Computed values

* α-sodium trioxovanadate(V): HSE06+D3 mean atomic volume 13.3 Å³/atom; vs experimental value: NaVO3 (Cc): volume = 13.74 Å³/atom (diffraction)
* TbB4 (P4/mbm): GGA-PBEsol mean atomic volume 10.0 Å³/atom; vs experimental value: volume = 10.22 Å³/atom (diffraction)
* NaCaB<sub>5</sub>O<sub>6</sub>(OH)<sub>6</sub>·5H<sub>2</sub>O (P-1): MS2 mean atomic volume 8.6 Å³/atom; vs experimental value: volume = 8.61 Å³/atom (diffraction)
* delta-NbNi<sub>3</sub>: r2SCAN+rVV10 mean atomic volume 11.9 Å³/atom; vs experimental value: volume = 12.32 Å³/atom (diffraction)
* NdTe2 (P4/nmm): r2SCAN0 mean atomic volume 30.7 Å³/atom; vs experimental value: volume = 29.30 Å³/atom (diffraction)
* cubic vanadium mononitride: MACE-MPA-0 (a learned potential that was trained on PBE), at its own relaxed structure and not DFT's mean atomic volume 8.4 Å³/atom; vs experimental value: volume = 8.82 Å³/atom (293 K, diffraction)
* Hg3AsS4Cl (P63mc): BLYP (remark: it relaxed far from the starting structure) mean atomic volume 52.8 Å³/atom
* C54 titanium disilicide (Fddd): PBE+D3 mean atomic volume 13.6 Å³/atom; vs experimental value: volume = 14.14 Å³/atom (diffraction)